| Formula | Symmetry | Theory | Remark | Enthalpy of formation [eV per atom] | measured |
|---|---|---|---|---|---|
| V4SnO2Se | P-6m2 | r2SCAN | - | -0.97 | - |
| dimagnesium silicide | No. 189 | HSE06 | doubtful: it includes the strain energy of another functional's geometry | -0.11 | Mg2Si (Fm-3m): formation enthalpy -0.23 eV/atom |